Crystal; Space group; observed; Method; Atomic volume [A^3/atom]
Co9EuSi2; No. 141; -; DFT (r2SCAN); 12
SnAgTlF6; No. 149; -; DFT (r2SCAN); 19
NbPd4Cu5; P-1; -; DFT (r2SCAN); 14
SrRh; Cmcm; -; DFT (r2SCAN); 28
IrPaSi2; No. 63; -; DFT (r2SCAN); 18
TiLaPO; No. 129; -; DFT (r2SCAN); 19
AlIrCoZr; No. 216; -; DFT (r2SCAN); 15
Pb5O4(SO4); P21/c; volume 17.52 Å³/atom (diffraction); DFT (r2SCAN); 18
AlGaCu2Sr; No. 44; -; DFT (r2SCAN); 19
In11Cu9Se20; No. 82; -; r2SCAN+rVV10; 25
Ir3PdGe4; Pm; -; DFT (r2SCAN); 16
CeNaBrCl4; No. 12; -; r2SCAN+rVV10; 32
KLiCoCl4; P21/m; -; r2SCAN+U+rVV10; 24
Al9Pt3Sc2; No. 15; -; DFT (r2SCAN); 16
Ta2Zr2C3; No. 12; -; DFT (r2SCAN); 14
NbCs3Cl7; No. 127; -; r2SCAN+rVV10; 33